C4H5EuN2O7S (P21/c): theory against experiment

### Volume
| source | value | notes |
|---|---|---|
| r²SCAN+rVV10 | 10.46 Å³/atom | calculated |
| measured | 10.64 Å³/atom | 293 K, diffraction |